compound & space group & case & theory & result & experimental value \\
\hline
ZrHfCO & P4/mmm & at the lattice parameters of HfZrCN & DFT (PBEsol) & calculated band gap 0.00 eV & - \\
Rh3Cu & P-6m2 & - & PET-OMAD-S (machine-learned potential) & cell volume per atom 13.1 Å3/atom & - \\
Ge$_{5}$C$_{3}$ & P$\bar{4}$3m & - & PET-OMAD-S (machine-learned potential) & formation enthalpy 0.56 eV per atom & - \\
wurtzite ZnTe & P6$_{3}$mc & P = 3 GPa & GLLB-SC & hole effective mass (harmonic mean over directions) 0.278 m0 & ZnTe (zincblende, F-43m) at ambient pressure: hole mass 0.68 m_e (300 K) \\
Pt & Fm-3m & - & r2SCAN meta-GGA & room-temperature resistivity 10.5 micro-ohm cm & resistivity 10.7 μΩ cm (printed as conductivity) \\
Mo$_{2}$PbSrO$_{8}$ & I$\bar{4}$ & - & DFT-LDA & formation enthalpy -2.47 eV per atom & - \\
t-ZrO$_{2}$ & - & P = 5 GPa & DFT (PBE) & cell volume per atom 11.2 Å3/atom & ZrO2 (P42/nmc) at ambient pressure: volume 11.13 Å³/atom (diffraction) \\
stishovite (SiO2) & P42/mnm & - & DFT (PBEsol) & cell volume per atom 7.9 Å3/atom & volume 7.77 Å³/atom (diffraction) \\
alpha-LiAlO2 & R-3m & -4.5% uniaxial strain along [0001] & rigid-ion Morse (force field) & cell volume per atom 7.7 Å3/atom & unstrained LiAlO2 (P41212): volume 10.43 Å³/atom (345 K, diffraction) \\
CaMg2Sb2 & P-3m1 & - & GW (G₀W₀@PBE) & calculated E$_{g}$^dir 2.025 eV & - \\
fcc La & Fm$\bar{3}$m & - & DFT (PBEsol) & cell volume per atom 34.1 Å3/atom & volume 37.13 Å³/atom (diffraction) \\
anatase (TiO$_{2}$) & - & P = 7.5 GPa & DFT (PBEsol) & bulk modulus B$_{0}$ 212 GPa & TiO2 (anatase, I41/amd): bulk modulus 179 GPa (K' refined as 4.5, high-pressure X-ray diffraction) \\